{"compound": "Ag3PSe4", "space_group": "Pmn21, No. 31", "system": "Ru_P center, 1 out of 4", "method": "DFT-PBEsol", "remark": "doubtful: the moment doesn't fit the electron count, so bands are partly filled on this k-mesh", "total spin moment m_s of the cell [Bohr magnetons]": 0.852, "max. atomic spin moment m_s [Bohr magnetons]": 0.283}
{"compound": "CdSnBi2(110)", "space_group": "I-42d, No. 122", "system": "9.5 Å thick", "method": "r2SCAN+SOC", "remark": "doubtful: it includes the strain energy of another functional's geometry", "surface energy σ [J/m2]": 0.33}
{"compound": "Cs2RuF2I3Br", "space_group": "Fmm2, No. 42", "method": "DFT-PBEsol", "mean atomic volume [A^3/atom]": 36.3}
{"compound": "Ca2LaGa6", "space_group": "P6/mmm", "system": "(10-10) surface, 6.4 Å film", "method": "HSEsol", "remark": "doubtful: it includes the strain energy of another functional's geometry", "surface energy σ [J/m2]": 1.22}
{"compound": "WSSe", "space_group": "Pnma, No. 62", "system": "2D slab, N = 3 layers", "measured": "WSSe (alloy, P63/mmc): optical gap 1.77 eV (1 layer, micro-photoluminescence peak)", "method": "DFT (LDA)", "computed lowest direct band-gap energy E_dir [eV]": 1.501}
{"compound": "zinc-blende CdSe", "space_group": "F-43m", "system": "Ru substituting for Cd, 1 in 16", "method": "SevenNet-l3i5 (machine-learned potential)", "ΔE_sub [eV]": 2.49}
{"compound": "CaPtPb2O6", "space_group": "Cmmm", "system": "neutral Ca-on-Pb antisite, 30-atom cell", "method": "r2SCAN+SOC", "DOS near E_F (about ±0.4 eV) [states/eV per atom]": 0.376}
{"compound": "Ag5Cu3", "space_group": "I4mm, No. 107", "method": "DFT-r2SCAN", "mean atomic volume [A^3/atom]": 15.1}
{"compound": "Sr2AgAuO4", "space_group": "C2/m, No. 12", "system": "Ca_Sr center, 1 out of 6", "method": "DFT-PBEsol", "computed largest gap near E_F [eV]": 1.513, "computed energy separation between the highest filled and lowest empty states [eV]": 1.513}
{"compound": "Ca2IrSi", "space_group": "R3m, No. 160", "system": "neutral V_Ir center, 28 atoms per supercell, pure elements as reference", "method": "DFT-HSE06", "remark": "doubtful: it includes the strain energy of another functional's geometry", "defect formation energy [eV]": 2.28}
{"compound": "pyrite-type PbO2", "space_group": "Pa-3", "system": "Nb substituting for Pb, 1 in 16", "method": "DFT-PBEsol", "ΔE_sub [eV]": -6.76}
{"compound": "Zn3Al", "space_group": "I4/mmm", "system": "In substituting for Al, 1 in 8", "method": "DFT-HSE06", "DOS near E_F (about ±0.4 eV) [states/eV per atom]": 0.289}